Formula  Space group  System  measured  Functional  Remark  Result
cubic perovskite thallium manganese trifluoride  -  +2.25% strain applied along the [001] axis  -  PET-OMat-S (machine-learned potential)  -  volume 16.2 Å³ per atom
CuCo  Cm  -  -  PBEsol  -  net magnetic moment 0.76 μB per atom
TiSiC2  P6_3mc  -  -  PBE  -  volume 11.8 Å³ per atom
GaPSe4  I-4  (001) biaxial strain, ε = -1.2%  -  PBE  -  lowest optical phonon at the zone centre (negative if imaginary) 49.73 cm⁻¹; mean electronic relative permittivity 7.130; long-wavelength refractive index (mean over directions) 2.670
Zn4Mg4S5Se3  R3m  -  -  SevenNet-0 (machine-learned potential)  -  lowest optical phonon at the zone centre (negative if imaginary) 27.54 cm⁻¹
MoZrS4  P-6m2  +1.5% [11-20] uniaxial strain, lateral dimensions fixed  -  PBE+D3(BJ)  doubtful  density of states within about 0.2 eV of the Fermi level 0.173 states/eV per atom
CoPtFe2  Pmm2  -  -  PBEsol  -  net magnetic moment 1.82 μB per atom
ScAgO2  R-3m  lattice fixed to that of KScO2  -  PET-OMat-S (machine-learned potential)  -  lowest optical phonon at the zone centre (negative if imaginary) -64.60 cm⁻¹
VCu2N2Br  P-6m2  -  -  SevenNet-l3i5 (machine-learned potential)  without LO-TO splitting  highest zone-center phonon frequency 512 cm⁻¹
Ca5Ga2As6  Pbam  -1.2% biaxial strain in the (100) plane  unstrained Ca5Ga2As6 (Pbam): volume 23.90 Å³/atom (diffraction)  r2SCAN  -  volume 23.5 Å³ per atom
WTiO5  I4mm  -  -  LDA  -  volume 17.1 Å³ per atom
Pt4GeSi3  P2_1  -  -  PBEsol  -  computed band gap 0.00 eV
Ni2CoPtSi4  Pm  +1.6% [010] uniaxial strain, lateral dimensions fixed  -  GFN1-xTB (tight binding)  doubtful: it relaxed to a cell whose proportions differ from the given one's by over 8%  energy relative to the unstrained cell 1.762 meV/atom; uniaxial stress, positive in tension 2.293 GPa
MoW4N5  P-6m2  (0001) biaxial strain, ε = +0.8%  -  PBEsol  -  volume 10.2 Å³ per atom
Ni6AuCu2Sn3  P-3m1  +2% biaxial strain in the (0001) plane  -  LAK  -  volume 14.6 Å³ per atom
WTi  P2_1/m  -  -  EAM (force field)  without LO-TO splitting  highest zone-center phonon frequency 308 cm⁻¹
SnGe3  P6_3mc  (0001) biaxial strain, ε = +1%  -  PBE  -  energy relative to the unstrained cell 1.868 meV/atom; mean in-plane stress, positive in tension 1.147 GPa
WSSe  -  isolated sheet  -  PBE  -  mean in-plane Young's modulus of the sheet 129.6 N/m
Bi2S3  -  sheet, +1% biaxial strain in its plane  -  r2SCAN  -  electron affinity 4.40 eV
δ′-NbN  P63/mmc  -0.8% uniaxial strain along [1-100]  -  r2SCAN  -  density of states within about 0.2 eV of the Fermi level 0.287 states/eV per atom; mean Fermi velocity 4.327 10⁵ m/s; energy relative to the unstrained cell 0.493 meV/atom; uniaxial stress, positive in tension -2.228 GPa
VTi4Ba5O15  Cmmm  -  -  r2SCAN  -  net magnetic moment 0.04 μB per atom
Tl2TeCl6  Fm-3m  -2% uniaxial strain along [001]  unstrained Tl2TeCl6 (Fm-3m): volume 28.68 Å³/atom (diffraction)  PET-MAD-S 1.6 (machine-learned potential)  -  volume 28.8 Å³ per atom
wurtzite aluminium phosphide  -  (11-20) biaxial strain, ε = -3.6%  unstrained AlP (sphalerite, F-43m): density 2.36 g/cm³ (X-ray density)  r2SCAN  -  lattice constant a 3.785 Å; lattice constant c 6.120 Å; density 2.458 g/cm³; mean distance to the nearest neighbour 2.323 Å; shortest distance from P to its first shell of neighbours 2.323 Å; longest distance from P to its first shell of neighbours 2.349 Å
WSeTe  Pnma  -  -  rev-vdW-DF2  -  density 9.243 g/cm³; mean distance to the nearest neighbour 2.608 Å; lattice constant a 13.94 Å; lattice constant b 3.416 Å; lattice constant c 5.893 Å